Calculated properties

CsSbS2 in P21/c
functional: PBE
a: 7.953 Å
b: 9.916 Å
length of lattice vector c: 7.217 Å
angle β between lattice vectors a and c: 102.25 degrees
measured: a = 7.715, c = 7.059 Å (structure determination, on the paper's own axes)

Ba3InS4Cl in I4/mcm
functional: HSE06
ΔH_f: -1.97 eV/atom

sylvanite AgAuTe4
functional: vdW-DF-cx
remark: without LO-TO splitting
maximum zone-center phonon frequency (no LO-TO splitting): 164 1/cm
measured: highest zone-centre phonon = 158 cm⁻¹ (300 K, polarized Raman)

orthorhombic TmFeO3
functional: PBE+D3
optical dielectric constant: 12.9

perovskite NaOsO3
functional: r2SCAN+D4
local spin moment on Os: 1.03 μB
measured: ordered moment = 1 μB (perovskite, for Os)

OsAl2 in I4/mmm
functional: rVV10
volume: 14.3 Å³ per atom

scheelite SrWO4 in I41/a
functional: PBE+U
remark: the highest polar mode's
long-wavelength transverse optical (TO) phonon frequency: 776 1/cm

Cs2HgSn3Se8 in #19
functional: r2SCAN+rVV10
volume: 33.4 Å³ per atom
measured: volume = 33.20 Å³/atom (293 K, diffraction)

LaSbS2Br2 in P21/c, on the r2SCAN+rVV10 structure
functional: r2SCAN0
theoretical minimum direct band gap: 3.93 eV

beta-PbF2
functional: PBE0
volume: 17.6 Å³ per atom
measured: volume = 18.02 Å³/atom (diffraction)

Nb3Au in #223
functional: RPBE
volume: 18.3 Å³ per atom
measured: volume = 17.66 Å³/atom (diffraction)

TlAgTe2 in #119
functional: HSEsol
a: 3.468 Å
length of lattice vector c: 18.696 Å
measured: a = 3.92, c = 15.22 Å (diffraction)

rock salt EuO
functional: r2SCAN+rVV10
theoretical electronic band gap: 0.00 eV
measured: band gap = 1.1 eV (rocksalt)

diopside (CaMgSi2O6) in C2/c
functional: SCAN
volume: 10.9 Å³ per atom
measured: volume = 10.96 Å³/atom (297 K, diffraction)

A15 V3Ge
functional: vdW-DF-cx
a: 4.710 Å
measured: a = 4.769 Å (beta-W type (A15), X-ray diffraction)

wurtzite ZnS
functional: revPBE+D3
static dielectric constant κ: 8.5
measured: ZnS (F-43m): static permittivity = 8.9 (300 K, oscillator fit to infrared reflectivity)

PbCrO4 in #14, r2SCAN-optimized structure
functional: B3LYP
theoretical minimum direct band gap: 3.33 eV
measured: band gap = 2.3 eV

berndtite (SnS2) in #164
functional: HSE06
ΔH_f: -0.43 eV/atom
measured: formation enthalpy = -153.6 kJ/mol (298 K)

CuMnO2 in #12
functional: revPBE+D3
theoretical electronic band gap: 0.54 eV

hexagonal close-packed Zn
functional: r2SCAN+D4
remark: without LO-TO splitting
maximum zone-center phonon frequency (no LO-TO splitting): 161 1/cm
measured: highest zone-centre phonon = 4.57 THz (hcp, 80 K, Γ3+ mode)

Eu3S4 in #220
functional: r2SCAN
cohesive energy: 4.81 eV/atom

Cs2Sb in Pnma, on the r2SCAN+rVV10 structure
functional: DD-r2SCANH with spin-orbit coupling
theoretical minimum direct band gap: 1.26 eV

KI in Fm-3m
functional: PBE+D3
elastic tensor component C33: 33.6 GPa
elastic tensor component C44: 3.3 GPa
elastic tensor component C66: 3.3 GPa
measured: C44 = 3.68 GPa (NaCl structure, single crystal, 4.2 K, adiabatic)

orthorhombic GdAlO3
functional: r2SCAN0
theoretical minimum direct band gap: 7.94 eV
measured: optical gap = 7.08 eV (host exciton energy)

B2 PdAl in #221
functional: r2SCAN
ΔH_f: -0.89 eV/atom
measured: PdAl (phase not stated): formation enthalpy = -185 kJ/mol, or -0.958 eV/atom

Pb3Bi2S6 in #63
functional: LAK
remark: it relaxed far from the starting structure
a: 4.196 Å
b: 13.878 Å
length of lattice vector c: 21.209 Å
measured: a = 4.09, b = 13.58, c = 20.51 Å (diffraction, on the paper's own axes)

alpha-K2Hg3Sn2S8
functional: HSEsol
volume: 27.4 Å³ per atom
measured: volume = 27.20 Å³/atom (293 K, diffraction)

KV4O10 in #63
functional: vdW-DF3-opt2
a: 3.665 Å
b: 11.398 Å
length of lattice vector c: 18.822 Å
measured: a = 3.678, b = 11.612, c = 18.633 Å (diffraction, on the paper's own axes)

RhGe in #62
functional: PBE
ΔH_f: -0.53 eV/atom
measured: formation enthalpy = -113.8 kJ/mol (direct synthesis calorimetry)

inverse spinel CoFe2O4 in #74
functional: BLYP
isotropic shear modulus: 58.4 GPa
polycrystalline Young's modulus E: 157 GPa
ν (polycrystalline): 0.343
measured: CoFe2O4 (Fd-3m): Poisson's ratio = 0.307 (polycrystal, 95% dense, ultrasonic longitudinal and transverse speeds)

GdPd in #63
functional: PBE+D3
volume: 22.2 Å³ per atom
measured: volume = 22.41 Å³/atom (diffraction)

A15 V3Sn
functional: HSEsol
a: 5.023 Å
measured: a = 4.958 Å (diffraction)